{"compound": "AlInScN3", "space_group": "I4mm", "system": "+1% [110] uniaxial strain", "method": "DFT (PBEsol)", "mean transverse strain [%]": -0.273}
{"compound": "BiAu2", "space_group": "Fd-3m", "system": "P = 1.5 GPa", "method": "rVV10", "volume [Å³/atom]": 22.2, "expt.": "BiAu2 (Fd-3m) at ambient pressure: volume 20.87 Å³/atom (diffraction)"}
{"compound": "Ni2PdPtGe4", "space_group": "Pm", "system": "under biaxial strain of -2.4% in the (001) plane", "method": "DFT (PBEsol)", "lattice constant a [Å]": 5.408, "lattice constant b [Å]": 3.438, "lattice constant c [Å]": 6.127, "density [g/cm³]": 10.34, "mean distance to the nearest neighbour [Å]": 2.378, "shortest distance from Ge to its first shell of neighbours [Å]": 2.354}
{"compound": "Cr4NdP2", "space_group": "P42/mnm", "method": "DFT (PBE)", "lattice constant a [Å]": 7.440, "lattice constant c [Å]": 3.713}
{"compound": "MoWSe2Te2", "space_group": "P-6m2", "method": "r²SCAN+D3(BJ)", "hole mass (harmonic mean over directions) [m_e]": 0.618}
{"compound": "Hg3Sb2", "space_group": "Pn-3m", "method": "DFT-LDA", "remark": "doubtful", "density of states within about 0.2 eV of the Fermi level [states/eV per atom]": 0.427}
{"compound": "Sn2Ag3Ni3", "space_group": "Pm", "system": "uniaxial ε_[100] = +1.6%, ε⊥ = 0", "method": "DFT (PBEsol)", "mean distance to the nearest neighbour [Å]": 2.593, "shortest distance from Ni to its first shell of neighbours [Å]": 2.507, "longest distance from Ni to its first shell of neighbours [Å]": 3.045}
{"compound": "Al3P2As", "space_group": "P3m1", "method": "PET-OMat-S (machine-learned potential)", "formation energy [eV/atom]": -0.57}
{"compound": "ZrTi3O8", "space_group": "P3m1", "method": "MACE-MPA-0 (machine-learned potential)", "formation energy [eV/atom]": -3.17}
{"compound": "WNbS2Te2", "space_group": "P3m1", "system": "+1% [1-100] uniaxial strain", "method": "DFT-LDA", "density of states within about 0.2 eV of the Fermi level [states/eV per atom]": 0.648}
{"compound": "Pb2TiSnO6", "space_group": "Pmm2", "system": "+1% uniaxial strain along [100]", "method": "r2SCAN meta-GGA", "electron effective mass [m_e]": 0.65}
{"compound": "Nb3MoCo12", "space_group": "P4/mmm", "system": "+2% biaxial strain in the (001) plane, other dimensions held", "method": "DFT (PBE)", "density of states within about 0.4 eV of the Fermi level [states/eV per atom]": 1.083, "mean in-plane stress, positive in tension [GPa]": 9.896}
{"compound": "Sn2ZrTiO6", "space_group": "R3m", "method": "PW91", "hole mass (harmonic mean over directions) [m_e]": 0.781}
{"compound": "Ti2ZnNiO6", "space_group": "R3", "system": "-3% [1-100] uniaxial strain", "method": "rigid-ion Morse (force field)", "energy relative to the unstrained cell [meV/atom]": 8.182, "uniaxial stress, positive in tension [GPa]": -8.561}
{"compound": "Ti3Ta3Al2C4", "space_group": "P3m1", "system": "+1% biaxial strain in the (10-10) plane", "method": "DFT-LDA", "density of states within about 0.4 eV of the Fermi level [states/eV per atom]": 0.327}
{"compound": "Cu2HfSc", "space_group": "Pm", "method": "PW91", "calculated band gap [eV]": 0.00}